Calculated properties

TaYB₄ [P6/mmm, no. 191], using the YVB₄ cell parameters by LDA (VWN)+SOC → DOS near EF (about ±0.2 eV) 0.141 states/eV per atom
Mo₃S₃Se₂Te [Cm, no. 8], -0.75% (001) biaxial strain by SCAN0 → theoretical direct gap Eg,dir 2.756 eV
calcium scandate [Cmcm, no. 63] by PET-OMAD-S (machine-learned potential) → V/N 11.7 Å³/atom; vs experimental value: CaSc2O4 (Pnma): volume 12.20 Å³/atom (diffraction)
GaZnBa [P4/nmm, no. 129] by DFT-HSE06 → theoretical energy band gap 0.00 eV
BiCuSeO [P4/nmm], -0.75% biaxial strain in the (001) plane by DFT-r2SCAN → E(ε) − E(0) 0.933 meV per atom, average of the two in-plane principal stresses (tension taken as positive) -1.168 GPa
RhLaMgSi₂ [I4̄m2, no. 119] by MACE-MPA-0 (machine-learned potential) → min. optical phonon freq. at Γ (imag. as negative) 101.4 1/cm
In2BNP2 [Cm], -2.25% uniaxial strain along [001] by DFT-PBEsol (remark: without LO-TO splitting) → highest Γ-point phonon frequency 943 1/cm
In₂La₄Ca₂SO [I4/mmm, no. 139] by SG4 → DOS near EF (about ±0.4 eV) 0.608 states/eV per atom
Zr₂CN₄ [P3̄m1, no. 164] by DFT-PBEsol → V/N 12.4 Å³/atom
SrInN [P4/nmm] by r2SCAN+rVV10 → ΔEf -0.65 eV atom⁻¹
AlZn₂Sc₃ [P3̄m1, no. 164] by DFT-HSE06 → B0 79 GPa
2H-molybdenum ditelluride [P6₃/mmc, no. 194], shear strain of +2.4% between the [112̄0] and [0001] directions by rVV10 → E(ε) − E(0) 0.767 meV per atom, τ 0.374 GPa
MgCaSe₂ [Cmcm, no. 63] by PET-OMAD-S+D3(BJ) (machine-learned potential) → min. optical phonon freq. at Γ (imag. as negative) 65.07 1/cm
Ti₂CGe MAX phase, +0.5% (101̄0) biaxial strain by DFT-HSE06 → V/N 13.2 Å³/atom
MnPdLaGe₂ [I4̄m2, no. 119], P = 5 GPa by DFT-r2SCAN → DOS near EF (about ±0.2 eV) 0.308 states/eV per atom, spin polarisation near the Fermi level 12.99 %, maximum local spin moment 3.899 μ_B
BiGa₂SbS₄ [P2, no. 3] by HSEsol → V/N 21.5 Å³/atom